We ran r2SCAN+D3(BJ) on SnMoO5 (Amm2) (at 15 GPa) and found that its cell volume per atom is 13 Å^3/atom.

We ran GGA-PBEsol on trigonal V3W4N7 (P3m1) (uniaxially strained by +1.6% along [0001]) and found that its cell volume per atom is 9 Å^3/atom.

When rhombohedral Ba2LaRuS6 (R-3) (at 1.5 GPa) is calculated with PET-OMat-S (machine-learned potential), the cell volume per atom is 26 Å^3/atom.

When orthorhombic HfSn3S8 (Cmmm) (at 1.5 GPa) is calculated with r²SCAN, the cell volume per atom is 22 Å^3/atom.

We ran GGA-PBEsol on rhombohedral TaNbCSi (R3m) and found that its cell volume per atom is 14 Å^3/atom.

When moncheite (platinum ditelluride) is calculated with rev-vdW-DF2, the cell volume per atom is 26 Å^3/atom. Experimentally, it has a volume of 24.43 Å³/atom (diffraction).

When cubic GaSn2 (Fm-3m) is calculated with GGA-PBEsol, the cell volume per atom is 26 Å^3/atom.

When monoclinic Cd2Zn8S8TeSe (Pm) (uniaxially strained by +0.75% along [100]) is calculated with PET-OMat-S (machine-learned potential), the cell volume per atom is 23 Å^3/atom.

We ran GGA-PBEsol on tetragonal SnGe2O3 (I4/mmm) and found that its cell volume per atom is 17 Å^3/atom.

When trigonal Cd3Hg3Se2Te4 (P3m1) is calculated with PET-MAD-S 1.6 (machine-learned potential), the cell volume per atom is 33 Å^3/atom.

When hexagonal silicon carbide (SiC) (P-6m2) is calculated with LDA, the cell volume per atom is 11 Å^3/atom. In the lab, SiC (R3m) shows a volume of 10.33 Å³/atom (diffraction).

When BaSrHf2O6 (Pmm2) (+3.6% uniaxial strain along [001]) is calculated with PET-OMAD-S (machine-learned potential), the cell volume per atom is 14 Å^3/atom.

We ran GFN1-xTB (tight binding) on wurtzite indium(III) nitride and found that its cell volume per atom is 17 Å^3/atom. Measurements on InN (P63mc) find a volume of 15.39 Å³/atom (diffraction).

When monoclinic InAl3N4 (Pm) is calculated with PET-OMat-S (machine-learned potential), the cell volume per atom is 12 Å^3/atom.

We ran SevenNet-l3i5 (machine-learned potential) on monoclinic SiCO4 (C2) (at 5 GPa) and found that its cell volume per atom is 12 Å^3/atom.

We ran rev-vdW-DF2 on orthorhombic GaAlPBi (Pmm2) and found that its cell volume per atom is 26 Å^3/atom.

When CdZn (P-6m2) is calculated with GGA-PBEsol, the cell volume per atom is 18 Å^3/atom.

When 2H-TaS2 (P63/mmc) (at 3 GPa) is calculated with optB88-vdW, the cell volume per atom is 19 Å^3/atom. Measurements on TaS2 (P63/mmc) at ambient pressure find a volume of 19.18 Å³/atom (diffraction).

We ran GGA-PBEsol on hexagonal Pd2Ge (P-62m) (ε_biax = +1.5% in the (10-10) plane) and found that its cell volume per atom is 15 Å^3/atom.

When monoclinic Au3Sn3Si (Cm) is calculated with PET-OMat-S (machine-learned potential), the cell volume per atom is 23 Å^3/atom.

We ran r²SCAN on half-Heusler MnPtSn (F-43m) and found that its cell volume per atom is 20 Å^3/atom. As measured, it has a volume of 20.47 Å³/atom (diffraction).

We ran PET-OMat-S (machine-learned potential) on trigonal SiGe15 (P3m1) and found that its cell volume per atom is 24 Å^3/atom.

When tetragonal Ta3Mo (P4/mmm) (ε_biax = -1.5% in the (001) plane) is calculated with PET-OMAD-S (machine-learned potential), the cell volume per atom is 17 Å^3/atom.

When orthorhombic FeTaSe4 (Cmmm) is calculated with PET-OMat-S (machine-learned potential) (remark: not the ground state), the cell volume per atom is 21 Å^3/atom.

We ran LDA on cubic PbTaO3 (Pm-3m) (at 20 GPa) and found that its cell volume per atom is 12 Å^3/atom.

We ran bond-order (force field) on trigonal Cd3SeTe2 (P3m1) (uniaxially strained by +1% along [0001]) and found that its cell volume per atom is 32 Å^3/atom.

We ran GGA-PBE on rock salt scandium arsenide and found that its cell volume per atom is 21 Å^3/atom. Experiment gives it a volume of 20.39 Å³/atom (diffraction).

We ran GGA-PBE on orthorhombic TaMoIrCo5 (Amm2) (ε_biax = +2% in the (001) plane) and found that its cell volume per atom is 13 Å^3/atom.

When LiAuCuAl (F-43m) is calculated with PET-OMat-S (machine-learned potential), the cell volume per atom is 14 Å^3/atom.

When trigonal Sn5Ge3Si4 (P3m1) (uniaxially strained by -1.5% along [1-100]) is calculated with PET-OMat-S (machine-learned potential), the cell volume per atom is 27 Å^3/atom.

We ran GGA-PBE on CdHgSTe (P2) and found that its cell volume per atom is 28 Å^3/atom.

We ran PET-OMat-S (machine-learned potential) on monoclinic W2NbCN2 (Cm) (Cm chemical order, 44% hetero-pairs) and found that its cell volume per atom is 11 Å^3/atom.